Calculated properties

formula & symmetry & system & theory & remark & result & lab value \\
\hline
Ca2TiPbO6 & P4/mmm & - & TPSS & - & volume per atom 13.5 Å^3/atom & - \\
Ge2Bi2Te5 & R3m & [1-100] axis strained uniaxially by -0.5% & rev-vdW-DF2 & - & volume per atom 31.7 Å^3/atom & - \\
Li4TaIr3O8 & R-3m & - & PET-OMat-S (machine-learned potential) & without LO-TO splitting & highest-frequency Γ mode without LO–TO splitting 494 1/cm & - \\
Pd2GeSi & Pmn21 & - & PBE & - & volume per atom 15.8 Å^3/atom & - \\
Re2O4Cl5 & P1 & - & r2SCAN+rVV10 & - & longest Cl–neighbour distance in the first coordination sphere 2.303 Å & - \\
SiO2 & P6222 & -2.4% biaxial strain in the (10-10) plane & rigid-ion Morse (force field) & - & energy relative to the unstrained structure 10.86 meV per atom; mean in-plane stress σ_∥ (positive = tensile) -5.290 GPa & - \\
Sc7InN8 & C2/m & biaxially strained by -0.5% in the (010) plane & r2SCAN+D3(BJ)-ATM & - & harmonic mean of the directional hole effective masses 0.448 m0; energy relative to the unstrained structure 0.874 meV per atom; mean in-plane stress σ_∥ (positive = tensile) -2.464 GPa & - \\
cubic PbZrO3 & - & - & LAK & - & calculated smallest direct gap 3.023 eV & - \\
Na3H6PO7 & R3 & - & MACE-MPA-0 (machine-learned potential) & - & volume per atom 9.6 Å^3/atom & - \\
Ga3Al & I4/mmm & pressurized to 16 GPa & LDA & - & volume per atom 14.3 Å^3/atom & - \\
rock salt ZrC & - & [001] axis strained uniaxially by +3% & PET-MAD-S 1.6 (machine-learned potential) & - & volume per atom 13.4 Å^3/atom & unstrained ZrC (Fm-3m): volume = 12.98 Å³/atom (298 K, diffraction) \\
InSc2F9 & Cmmm & - & HSE03 & - & calculated smallest direct gap 7.983 eV & - \\
CsGeIBr2 & P4/mmm & - & r2SCAN & - & volume per atom 36.7 Å^3/atom & - \\
TlRbSn2I6 & P4/mmm & - & PBE & - & conduction-band effective mass 0.09 m0 & - \\
MoSeTe & - & sheet, +1.2% biaxial strain in its plane & MACE-MPA-0 (machine-learned potential) & - & energy relative to the unstrained structure 3.258 meV per atom; average in-plane stress (tensile positive) 1.243 N/m & - \\
Ta2NbTiN4 & P3m1 & - & PBEsol & - & calculated E_g 0.00 eV & - \\